Formula  Symmetry  System  Theory  Remark  Result  experiment
Cd6S4SeTe  P1, #1  cadmium-site aluminum (AlCd) (next to 2 S, 1 Se and 1 Te), substitution level 1/12  PBEsol  -  calculated width of the largest electronic gap close to EF 0.262 eV; calculated energy separation between the highest filled and lowest empty states 0.000 eV  -
Ba2YFe3O8  P4/mmm  Br substituting for O (site 1 of 3), 12.5% Br  optB86b-vdW  not the ground state  density of states N(E) averaged over approximately EF ± 0.4 eV 0.441 states/eV per atom; spin polarization near the Fermi level -69.08 %; net spin magnetisation per cell 12.91 Bohr magnetons; largest local spin magnetic moment μ_spin 3.612 Bohr magnetons  -
bismuth selenobromide  -  neutral missing selenium atom (VSe) in a sheet, supercell size: 36 atoms  PBEsol  doubtful  VBM depth below vacuum 5.80 eV  -
trirutile MgBi2O6  -  -  r²SCAN-L  -  calculated energy separation between the highest filled and lowest empty states 0.070 eV  -
TiAl3  I4/mmm  V substituting for Ti (site 1 of 2), 25% V  r²SCAN  -  unit cell dimension a 3.836 Å; lattice parameter c 33.31 Å; mean dopant–neighbour distance over the 12 closest atoms 2.760 Å; atomic volume change ΔΩ/Ω0 -1.774 %  -
TaVCrC2  R3m  -  PET-OMat-S (machine-learned potential)  -  compression modulus 245 GPa  -
Fe5PtPdNi3  Amm2, #38  -  EAM (force field)  -  lowest Γ-point phonon frequency excluding acoustic modes (imaginary reported as negative) 88.60 cm-1  -
Ba3Pd2Cd2  Immm, #71  -  r²SCAN  -  calculated band gap 0.00 eV  -
titanium orthosilicate  P-421m, #113  -  SevenNet-0 (machine-learned potential)  -  compression modulus 244 GPa  -
iron(III) chloride  P1, #1  iron-site tin (SnFe) (site 1 of 2), substitution level 1/8  rVV10  -  energy of substitution -0.22 eV  -
PdNi2  P-3m1, #164  -  MEAM (force field)  -  compression modulus 188 GPa  -
HfSn3Te4  I4mm, #107  -  r²SCAN  doubtful: it includes the strain energy of another functional's geometry  formation energy from the elements -0.16 eV per atom  -
4H-SnS2  P63mc  Se substituting for Sn, 5.56% Se  DD-RSH-CAM  doubtful: the k-mesh, or the interpolation on it, may be too coarse  calculated width of the largest electronic gap close to EF 2.720 eV; calculated energy separation between the highest filled and lowest empty states 2.720 eV  undoped SnS2 (4-layer polytype, P63mc): band gap 2.22 eV (optical absorption)
CaNbBi2O8(0 1 0)  Cmmm, #65  thickness t = 3.6 Å  HSE06  -  calculated band gap 0.00 eV  -
Ti5Se4  I4/m, #87  titanium-site platinum (PtTi) (12-fold site), substitution level 1/15  r²SCAN  -  unit cell dimension a 9.751 Å; lattice parameter c 3.432 Å; mean dopant–neighbour distance over the 12 closest atoms 2.824 Å; atomic volume change ΔΩ/Ω0 -0.382 %  -
Ba2PbF6  Immm  (001) surface, 12.8 Å film  HISS  -  calculated direct band gap 6.922 eV  -
Y6AlTe2  P-62m, #189  neutral native tellurium interstitial (Te_{i}), supercell size: 27 atoms  PBEsol  -  density of states N(E) averaged over approximately EF ± 0.4 eV 0.897 states/eV per atom  -
WFe2Ni(1 0 0)  I-4m2, #119  thickness t = 5.4 Å  HSE06  -  calculated band gap 0.00 eV  -
Na2SrCoO4(1 0 0)  I-4, #82  thickness t = 5.7 Å  r²SCAN+rVV10  -  largest local spin magnetic moment μ_spin 1.997 Bohr magnetons  -
beta-copper gallium oxide  -  gallium-site lead (PbGa), substitution level 1/8  r²SCAN+rVV10  -  net spin magnetisation per cell 1 Bohr magnetons; largest local spin magnetic moment μ_spin 0.336 Bohr magnetons  -
Ti2MnTe6  -  neutral Mn-on-Te antisite (next to 2 Mn and 1 Ti) in a sheet, 27-atom cell  r²SCAN  doubtful: a label or description may not fit the structure that was computed  E_vac − EF 4.64 eV  -
Pb7S5Se2  C2/m  Sn substituting for Pb (site 1 of 4), 1 in 21  r²SCAN  -  energy of substitution 0.60 eV  -
PtInF6  C2/m, #12  freestanding sheet, 2L  optB88-vdW  -  calculated band gap 0.00 eV  -
chalcopyrite magnesium germanium phosphide  -  germanium-site silver (AgGe), doped with 12.5% silver  r²SCAN  -  calculated width of the largest electronic gap close to EF 1.115 eV; calculated energy separation between the highest filled and lowest empty states 0.000 eV  undoped MgGeP2 (sphalerite, F-43m): band gap 2.0 eV
Ba2ZnAsSb  P21/m  neutral Ba vacancy (3-fold site), 30-atom cell, from the pure elements  HSE06  doubtful: it includes the strain energy of another functional's geometry  E_f 5.14 eV  -
SrRhGa3(1 0 0)  I4mm, #107  thickness t = 10.8 Å  r²SCAN  -  average nearest-neighbor distance 2.621 Å; slab thickness between the outermost nuclei 8.807 Å; shortest interatomic distance d_min 2.435 Å  -
Fe11Co  P-6m2, #187  -  PBEsol  -  unit cell dimension a 2.428 Å; lattice parameter c 23.08 Å  -
HfNbSn(1 0 0)  I4/mmm, #139  thickness t = 6.0 Å  r²SCAN+SOC  doubtful: it includes the strain energy of another functional's geometry  surface energy σ 2.04 J m⁻²  -
CsNaHgTe2  I-4m2  (100) surface, 11.9 Å film  LDA  doubtful: it includes the strain energy of another functional's geometry  surface energy σ 0.31 J m⁻²  -
Ni3Fe(1 0 0)  P4/nmm, #129  thickness t = 6.1 Å  EAM (force field)  -  surface energy σ 1.98 J m⁻²  -
BaPtIn3(1 0 0)  P4/nmm, #129  thickness t = 7.2 Å  r²SCAN+SOC  doubtful: it includes the strain energy of another functional's geometry  surface energy σ 0.75 J m⁻²  -
cubic Mo4GaS8  -  -  HSE06  -  density of states N(E) averaged over approximately EF ± 0.4 eV 0.319 states/eV per atom; spin polarization near the Fermi level -68.84 %; largest local spin magnetic moment μ_spin 0.197 Bohr magnetons  -